First-principles data

Within DFT (PBE), monoclinic ordered Mg₀.₇₅Zn₀.₂₅F₂ [C2/m, monoclinic] is found to have a calculated Eg^dir of 5.674 eV.

Within DFT (PBE), a freestanding sheet of tin(IV) oxide is found to have a calculated Eg^dir of 3.533 eV.

tetragonal ordered In₀.₇₅Ga₀.₂₅P₀.₅As₀.₅ [P4̄m2, tetragonal] was studied in PBE+D3 (remark: doubtful: the gap is so narrow that the bands may be crossed or inverted), where its calculated Eg^dir equals 0.059 eV.

rhombohedral Ce₂BaSnO₆ [R3, rhombohedral] (constrained to the Ce₂SnPbO₆ lattice) was studied in r²SCANh, where its calculated Eg^dir equals 2.456 eV.

rhombohedral GeSb₂S₄ [R3m, rhombohedral] was studied in PBEsol0, where its calculated Eg^dir equals 0.845 eV.

When AlAs (zincblende, F-43m) is measured, the smallest direct gap is 3.03 eV (300 K, excitonic gap, high impurity content, photoluminescence). WZ aluminium arsenide was studied in DFT (PBEsol), where its calculated Eg^dir equals 1.685 eV.

orthorhombic ordered In₀.₅Al₀.₅P₀.₅Sb₀.₅ [Pmm2, orthorhombic] (ε_[100] = +1.5%, uniaxial) was studied in HSE06@PBE, where its calculated Eg^dir equals 0.954 eV.

In the lab, unstrained SiC (3C, F-43m) shows a smallest direct gap of 6.0 eV (298 K). 4H-carborundum [P6₃mc, hexagonal] (biaxial ε∥ = +2.4%, (0001) plane) was studied in DFT (PBEsol), where its calculated Eg^dir equals 3.152 eV.

tetragonal BNO₄ [I4̄, tetragonal] was studied in GW (G0W0@PBE), where its calculated Eg^dir equals 9.613 eV.

Within HSE06@PBE, GeSi2O6 [C222] is found to have a calculated Eg^dir of 6.711 eV.

HfSnSe4 [P-3m1] (+1.6% biaxial strain in the (0001) plane) was studied in HSE06@PBE, where its calculated Eg^dir equals 1.751 eV.

Within HSE06@PBE, nitratine (nitrate of soda) [R3̄c, rhombohedral] (biaxial ε∥ = +1.5%, (112̄0) plane) is found to have a calculated Eg^dir of 5.388 eV.

rhombohedral ordered Ge₀.₇Si₀.₃ [R3m, rhombohedral] (P = 0.5 GPa) was studied in PBE0, where its calculated Eg^dir equals 1.680 eV.

Experimentally, BeO (P63mc) has a band gap of 10.6 eV. Within hybrid DFT (HSE06), cubic beryllium monoxide [F4̄3m, cubic] is found to have a calculated Eg^dir of 9.466 eV.

Experiment gives unstrained ZnS (zincblende, F-43m) a band gap of 3.68 eV (300 K). zinc-blende ZnS (ε_[111] = -0.75%, uniaxial) was studied in GW (G0W0@PBE), where its calculated Eg^dir equals 3.315 eV.

rhombohedral ordered GeTe₀.₅Se₀.₅ [R3m, rhombohedral] was studied in LDA (VWN), where its calculated Eg^dir equals 0.436 eV.

As measured, unstrained SiO2 (P42/mnm) has an optical gap of 8.75 eV (single crystal, 290 K, optical absorption threshold). β-quartz silicon(IV) oxide (biaxial ε∥ = +1.2%, (0001) plane) was studied in HSE06@PBE, where its calculated Eg^dir equals 7.686 eV.

trigonal LuYIn₂O₆ [P3m1, trigonal] (P = 9 GPa) was studied in HSE06@PBE, where its calculated Eg^dir equals 3.479 eV.

Within DFT (PBEsol), rhombohedral ordered Cd₀.₂₅Zn₀.₇₅S₀.₇₅Se₀.₂₅ [R3m, rhombohedral] (biaxial ε∥ = +2%, (0001) plane) is found to have a calculated Eg^dir of 1.222 eV.

When HfSe2 (1T, P-3m1) at ambient pressure is measured, the smallest direct gap is 2.02 eV (reflectivity). 1T-HfSe2 [P-3m1] (at 4 GPa) was studied in r²SCAN+rVV10, where its calculated Eg^dir equals 1.450 eV.

cubic perovskite caesium lead bromide was studied in HSE06@PBE, where its calculated Eg^dir equals 1.990 eV.

Experimentally, MgGeN2 (Pna21) has a band gap of 4.28 eV (film, optical transmittance). Within DFT (PBEsol), rhombohedral magnesium germanium nitride [R3m, rhombohedral] is found to have a calculated Eg^dir of 0.201 eV.

tetragonal iron trigallide [P4₂/mnm, tetragonal] was studied in DFT-LDA, where its calculated Eg^dir equals 0.659 eV.

Within HSE06@PBE, tetragonal SrAl₂ZrO₆ [P4/mmm, tetragonal] is found to have a calculated Eg^dir of 4.307 eV.